According to PET-OMAD-S (machine-learned potential), AlInN₂ [Pm] (Pm ordered phase, 44% dissimilar pairs) has an average volume per atom of 10 Å³ per atom.

According to SevenNet-0 (machine-learned potential), NbMoN2 [P-6m2] (+1% biaxial strain in the (0001) plane) has an average volume per atom of 11 Å³ per atom.

At the r2SCAN meta-GGA level, GaAl₃Sb₄ [Pmm2] shows an average volume per atom of 28 Å³ per atom.

At the DFT (PBEsol) level, rutile NiF₂ [P4₂/mnm] shows an average volume per atom of 11 Å³ per atom. Measurements on it find a volume of 11.11 Å³/atom (diffraction).